DFT results

Compound  Space group  Case  experiment  Theory  Atomic volume [Å^3/atom]
Y4SnPTe2  Imma  C2/m order with 46% unlike pairs  -  r2SCAN  28.1
monoclinic C10H4N2S2  #14  biaxially strained by +1% in the (010) plane  unstrained C10H4N2S2 (P21/c): volume 12.86 Å³/atom (293 K, diffraction)  rVV10  12.3
tetragonal InSb2Zn2  #139  -  -  PET-OMAD-S (machine-learned potential)  23.7
L21 Ni2SnZr  -  -  volume 15.38 Å³/atom (diffraction)  PET-OMat-S (machine-learned potential)  15.6